Benchmark for AgC3N2H6S (P-1)

Volume
- calculated, r2SCAN+rVV10: 10.57 Å³/atom
- lab: 11.31 Å³/atom (293 K, diffraction)